Calculations on Br8 Cs1 Pu1 Zn2 (R$\bar{3}$) with r²SCAN+U yield a mean atomic volume of 34.3 Å³/atom.
With DFT (r2SCAN), we obtain for Ca2PtSn2 (C2/m) a mean atomic volume of 25.6 Å³/atom.
With DFT (r2SCAN), we obtain for YMg4Cu (Pmma) a mean atomic volume of 22.0 Å³/atom.
Calculations on Ag1 F8 Li2 Ru1 (Cmmm) with DFT (r2SCAN) yield a mean atomic volume of 12.1 Å³/atom.
Calculations on Br6 K2 Na1 U1 (P2$_{1}$/c) with r²SCAN+U yield a mean atomic volume of 34.6 Å³/atom.
Experimentally, Cu1 In1 O2 (R-3m) has a volume of 13.60 Å³/atom (diffraction). With DFT (r2SCAN), we obtain for Cu1 In1 O2 (I$\bar{4}$2d) a mean atomic volume of 13.8 Å³/atom.
With r²SCAN+rVV10, we obtain for Ru1 Se1 (P4/nmm) a mean atomic volume of 20.5 Å³/atom.
With DFT (r2SCAN), we obtain for Cu5 Ge3 La2 (Ibam) a mean atomic volume of 17.8 Å³/atom.